First-principles data

[optB88-vdW] IrMn7 in Fm-3m: formation energy = 0.0 eV per atom
[PBEsol] calcium hydride fluoride in P4/nmm: median energy of the optical transitions = 8.466 eV, energy relative to the F-43m order = -6.204 meV/atom
[vdW-DF3-opt2] CdO in P63mc, at 16 GPa: volume = 14 Å³ per atom [experiment: CdO (Fm-3m) at ambient pressure: volume 12.95 Å³/atom (diffraction)]
[MACE-MPA-0 (machine-learned potential)] Ag3VSe4 in Imm2: formation energy = -0.3 eV per atom
[HSE06] oxide argyrodite Li6PO5Br: computed smallest direct gap = 7.047 eV
[rVV10] SiH3F2NOS in P-1, 0.5 GPa: computed band gap = 5.0 eV
[HSE06] Pb2ZnO3 in P-3m1: mean electron effective mass = 0.28 electron masses
[HSE06@PBE] ZnAl2SiN4 in Pm: computed smallest direct gap = 4.015 eV